Simulation summary

Task: estimate the r2SCAN+rVV10 result for Ge3TeSe2 (space group P3m1, no. 156).
Answer: volume per atom 24 Å³ per atom

Q: What does r2SCAN+U give for Sr4V4O11 (space group Pm, no. 6)?
A: The volume per atom is 12 Å³ per atom.

Q: What does r2SCAN give for NaMo3Te3 (space group P6_3/m, no. 176)?
A: The volume per atom is 25 Å³ per atom.

Q: What does r2SCAN+U give for Sc2VO5 (space group P1, no. 1)?
A: The volume per atom is 11 Å³ per atom.
Experiment gives Sc2VO5 (I-4) a volume of 11.08 Å³/atom (296 K, diffraction).

Task: estimate the r2SCAN result for LuIrGe (space group Pnma).
Answer: volume per atom 18 Å³ per atom
In the lab, it shows a volume of 17.65 Å³/atom (diffraction).

Q: What does r2SCAN give for Cd2Zn (space group Fm-3m)?
A: The volume per atom is 21 Å³ per atom.

Task: estimate the r2SCAN result for D022 TaPd3.
Answer: volume per atom 15 Å³ per atom
In experiments on it, the volume is 15.01 Å³/atom (diffraction).

Task: estimate the r2SCAN result for MoBe4Cd3Sn8P16 (space group I-4).
Answer: volume per atom 22 Å³ per atom

Task: estimate the r2SCAN+rVV10 result for LaCdAsO (space group P4/nmm).
Answer: volume per atom 20 Å³ per atom

Task: estimate the r2SCAN result for fct iron platinum.
Answer: volume per atom 14 Å³ per atom
Measurements on it find a volume of 13.80 Å³/atom (diffraction).

Q: What does r2SCAN+rVV10 give for kuramite Cu3SnS4?
A: The volume per atom is 19 Å³ per atom.

Q: What does r2SCANh give for α-germanium telluride?
A: The volume per atom is 28 Å³ per atom.
Experimentally, GeTe (Fm-3m) has a volume of 26.81 Å³/atom (diffraction).

Q: What does r2SCAN give for Zr2Ru (space group P4/mmm, no. 123)?
A: The volume per atom is 19 Å³ per atom.

Q: What does r2SCAN+rVV10 give for LiSb2(PO4)3 (space group P21/c)?
A: The volume per atom is 13 Å³ per atom.

Task: estimate the r2SCAN+rVV10 result for Ni2In9 (space group P6/mmm, no. 191).
Answer: volume per atom 25 Å³ per atom

Task: estimate the r2SCAN+rVV10 result for Mg4Nb6O19 (space group I23, no. 197).
Answer: volume per atom 12 Å³ per atom

Task: estimate the r2SCAN result for Ca6ZrS8 (space group Fm-3m, no. 225).
Answer: volume per atom 24 Å³ per atom

Q: What does r2SCAN give for Ho2Pt2O7 pyrochlore?
A: The volume per atom is 12 Å³ per atom.

Q: What does r2SCAN give for D022 TaNi3?
A: The volume per atom is 12 Å³ per atom.
Experimentally, it has a volume of 12.26 Å³/atom (diffraction).

Q: What does r2SCAN give for Y2Al (space group Pnma, no. 62)?
A: The volume per atom is 27 Å³ per atom.

Task: estimate the PBEsol result for Hf2Al4C5 (space group R-3m, no. 166).
Answer: volume per atom 12 Å³ per atom

Q: What does r2SCAN give for AgIn2AsS2 (space group I-4m2)?
A: The volume per atom is 26 Å³ per atom.

Q: What does r2SCAN give for MgGaO(BO3) (space group Pnma, no. 62)?
A: The volume per atom is 9 Å³ per atom.

Task: estimate the r2SCAN result for Sc3Hf2N4 (space group C2/m, no. 12).
Answer: volume per atom 13 Å³ per atom